We ran r2SCAN on orthorhombic GeSi5 (Imm2) (pressurized to 8 GPa) and found that its theoretical direct band gap is 1.131 eV. Experiment gives unstrained HgGa2S4 (thiogallate, I-4) a smallest direct gap of 2.84 eV (300 K, optical). When orthorhombic mercury gallium sulfide (Ama2) (under biaxial strain of +2.4% in the (001) plane, other dimensions fixed) is calculated with HSE06@PBE, the theoretical direct band gap is 1.566 eV. When unstrained ZnTe (F-43m) is measured, the band gap is 2.3 eV (bulk). When hexagonal zinc telluride (P63mc) (under uniaxial strain of -0.5% in the [0001] direction) is calculated with LDA, the theoretical direct band gap is 1.341 eV. When trigonal trigermanium tetranitride (P31c) (under biaxial strain of +3% in the (11-20) plane, other dimensions fixed) is calculated with PBEsol, the theoretical direct band gap is 1.696 eV. We ran HSEsol on trigonal In2PAs (P3m1) and found that its theoretical direct band gap is 0.653 eV. When monoclinic GeSiO4 (P21) (biaxially strained by +1.5% in the (001) plane) is calculated with GLLB-SC, the theoretical direct band gap is 7.040 eV. When InBN2 (P3m1) is calculated with PBE, the theoretical direct band gap is 0.857 eV. We ran PBE+D3(BJ) on monoclinic ZrHfI8 (P2) and found that its theoretical direct band gap is 1.871 eV. When Pb3SeTe2 (P3m1) is calculated with vdW-DF-cx, the theoretical direct band gap is 0.926 eV. When a 2D sheet of AsP is calculated with rSCAN, the theoretical direct band gap is 0.886 eV. When GaSe (R3m) is measured, the band gap is 2.0 eV. When 3R-gallium monoselenide is calculated with GW (G₀W₀@PBEsol), the theoretical direct band gap is 1.683 eV. When trigonal Zn6HgCdS8 (P3m1) (+6.75% shear deformation between [11-20] and [1-100]) is calculated with PBEsol, the theoretical direct band gap is 0.699 eV. When monoclinic AlGaS3 (Cm) is calculated with HSE06@PBE, the theoretical direct band gap is 2.345 eV. When NaAgH2O2 (Pma2) is calculated with HSE06@PBE, the theoretical direct band gap is 2.751 eV. Experiment gives unstrained Cs2SnCl6 (cubic vacancy-ordered double perovskite, Fm-3m) an optical gap of 3.97 eV (powder, UV-visible reflectance/absorption). When vacancy-ordered double perovskite cesium chlorostannate (under biaxial strain of -3% in the (001) plane, other dimensions fixed) is calculated with HSE06@PBE, the theoretical direct band gap is 3.800 eV. When orthorhombic Ge2CN4 (Aea2) is calculated with GLLB-SC, the theoretical direct band gap is 5.509 eV. When ZrSi3O8 (P2/m) is calculated with HSE06@PBE, the theoretical direct band gap is 3.272 eV. We ran HSE06@PBE on orthorhombic ZrYNO2 (Pmma) and found that its theoretical direct band gap is 2.384 eV. We ran WC on PbSbS2Br (C2/m) (-1% uniaxial strain along [100]) and found that its theoretical direct band gap is 1.211 eV. When Ga0.75Al0.25As (alloy, F-43m) is measured, the band gap is 1.81 eV (film, 300 K, direct, reflectivity). When monoclinic AlGa3As4 (Pm) (biaxially strained by +1% in the (001) plane) is calculated with HSE06@PBE, the theoretical direct band gap is 1.356 eV. When trigonal ZnCdS2 (P3m1) is calculated with HSE06@PBE, the theoretical direct band gap is 2.282 eV. When MoSSe (P63mc) is calculated with LDA, the theoretical direct band gap is 1.643 eV. When SnPt2S6 (P-3m1) (-1% biaxial strain in the (0001) plane) is calculated with HSE06, the theoretical direct band gap is 1.769 eV. When orthorhombic MoW3O12 (Pmm2) (biaxially strained by +1.5% in the (100) plane) is calculated with HSE06@PBE, the theoretical direct band gap is 1.983 eV.